According to PBE+U, LiSrMn2F8 (space group I422) has a lattice parameter a of 5.462 angstrom and a cell length c of 10.85 angstrom. According to GGA-PBEsol, hexagonal lanthanum trichloride has an enthalpy of formation of -2.5 eV per atom. In experiments on it, the formation enthalpy is -1071.1 kJ/mol (298.15 K). According to MACE-MPA-0+D3(BJ) (machine-learned potential), tetragonal SrAl2TiO6 (space group No. 121) has a cell volume per atom of 10 Å³ per atom. According to GGA-PBEsol, tetragonal MnFePtNi (space group No. 99) (-2.4% biaxial (110) strain at constant perpendicular cell length) has a mean nearest-neighbour distance of 2.465 angstrom, a shortest Ni–neighbor distance in the first coordination shell of 2.415 angstrom and a largest Ni–ligand distance in the first coordination shell of 2.653 angstrom. At the HSE06@PBE level, WMo3Te8 (space group P-6m2) shows a calculated Eg (direct) of 1.363 eV. At the GGA-PBE level, tetragonal LiPbTiH6 (space group No. 129) shows a DOS within ~0.4 eV of EF of 0.321 states/eV per atom, a spin polarization P close to the Fermi level of 71.76 %, a maximum local spin moment of 0.454 μB and a ΔE vs. F-43m order of 24.48 meV/atom. According to PET-OMAD-S+D3(BJ) (machine-learned potential), CaMg2Bi2 (space group P-3m1) has a cell volume per atom of 28 Å³ per atom. Experiment gives it a volume of 29.57 Å³/atom (173 K, diffraction). According to HSE, 2H-indium monoarsenide has a calculated Eg (direct) of 0.208 eV. When InAs (wurtzite, P63mc) is measured, the band gap is 0.44 eV (nanostructure, 300 K, polarized photocurrent spectroscopy). According to MACE-MPA-0+D3(BJ) (machine-learned potential), rhombohedral ordered In1.5Al0.5O3 (space group No. 146) has a stiffness matrix element C44 of 76.50 GPa. At the rigid-ion Morse (force field) level, MgZnO2 (space group Pmn21) (-0.8% uniaxial strain along [001]) shows a cell volume per atom of 12 Å³ per atom. At the rev-vdW-DF2 level, a free-standing 2D crystal of moly disulfide (in-plane εxx = εyy = +1.5%) shows an ionization energy of 5.8 eV. According to r²SCAN, B2 CoGa (-0.8% axial strain in the [111] direction) has a calculated Eg of 0.0 eV. At the PW91 level, monoclinic Fe3Ni2 (space group No. 12) shows a magnetic moment of 1.7 μB per atom. Experimentally, Fe0.6Ni0.4 (alloy, Fm-3m) has a saturation moment per atom of 1.8 μB (experimental value quoted from Swartzendruber et al.). At the PBEsol+U level, trigonal Cd4Zn2S3Se3 (space group No. 156) shows a hole eff. mass (directional harmonic avg.) of 0.292 mₑ. At the rev-vdW-DF2 level, a free-standing 2D crystal of WAsBr (in-plane εxx = εyy = +0.5%) (remark: doubtful) shows a DOS within ~0.2 eV of EF of 0.284 states/eV per atom. At the GGA-PBEsol level, cubic tripotassium bismuthide (+1% axial strain in the [110] direction) shows an E(ε) − E(0) of 0.174 meV/atom and a stress along the uniaxial loading direction (positive for tension) of 0.154 GPa. According to SevenNet-0 (machine-learned potential), orthorhombic ordered Zr0.75Ti0.25Se2 (space group No. 25) (remark: doubtful: it relaxed to a cell whose proportions differ from the given one's by over 8%) has an enthalpy of formation of -1.2 eV per atom. According to GGA-PBE, Sn2Si3Ge5 (space group C2) (remark: doubtful) has an electron effective mass m* of 0.13 mₑ. According to GGA-PBEsol, orthorhombic perovskite potassium metaniobate has a structural energy difference relative to the P4mm form of -1.14 meV/atom. According to MACE-MPA-0 (machine-learned potential), hexagonal LuNi5 (space group No. 191) (+2% strain along the [1-100] axis, no transverse cell relaxation) has an E(ε) − E(0) of 4.178 meV/atom and a stress along the uniaxial loading direction (positive for tension) of 4.889 GPa. According to GGA-PBE, ZrTiO4 (space group P4/nbm) (remark: doubtful) has a hole eff. mass (directional harmonic avg.) of 2.779 mₑ. According to GGA-PBEsol, orthorhombic Zn4S2SeTe (space group No. 25) (biaxial ε∥ = -3%, (010) plane) (remark: doubtful) has a static dielectric constant κ of 10. At the GGA-PBE level, NiCu (space group Pm-3m) (remark: doubtful) shows a magnetic moment of 0.1 μB per atom. At the GGA-PBE level, wurtzite magnesium telluride (space group No. 186) shows a lowest ω_opt(Γ) (< 0 if imaginary) of 39.43 cm^-1. At the GGA-PBEsol level, half-Heusler titanium cobalt antimonide (space group No. 216) (+2.4% strain along the [110] axis, no transverse cell relaxation) shows a lowest ω_opt(Γ) (< 0 if imaginary) of 223.6 cm^-1, a mean clamped-ion dielectric constant of 20.20 and a directionally averaged long-wavelength refractive index of 4.495. At the GGA-PBE level, trigonal Ga5AlN6 (space group No. 157) (biaxial ε∥ = +0.75%, (0001) plane) shows a lattice parameter a of 5.588 angstrom, a cell length c of 5.193 angstrom, a ρ of 5.435 g cm⁻³, a mean nearest-neighbour distance of 1.947 angstrom, a shortest N–neighbor distance in the first coordination shell of 1.911 angstrom and a largest N–ligand distance in the first coordination shell of 1.985 angstrom. According to SCAN, monoclinic ZnSb4 (space group No. 14) (at the lattice parameters of CdSb4) (remark: doubtful) has a DOS within ~0.2 eV of EF of 0.059 states/eV per atom. At the PET-OMAD-S (machine-learned potential) level, rhombohedral ordered Ga0.5Al1.5O3 (space group No. 146) shows a cell volume per atom of 9 Å³ per atom. At the GFN1-xTB (tight binding) level, cubic bismuth monotelluride (space group No. 225) (+1.5% biaxial (110) strain at constant perpendicular cell length) (remark: without LO-TO splitting) shows a highest Γ-point phonon frequency of 152 cm^-1. As measured, BiTe (P-3m1) has a highest zone-centre phonon of 128 cm⁻¹ (film, Raman at room temperature). According to HSE06@PBE, hexagonal ZrSiC2 (space group No. 186) has a calculated Eg of 1.6 eV. According to Tersoff (force field), Ge3Si7 (space group Cm) (-1.6% uniaxial strain along [010]) has an E(ε) − E(0) of 2.356 meV/atom and a stress along the uniaxial loading direction (positive for tension) of -2.240 GPa. At the PBE+U level, orthorhombic SrVGe2O7 (space group No. 63) shows an enthalpy of formation of -2.5 eV per atom.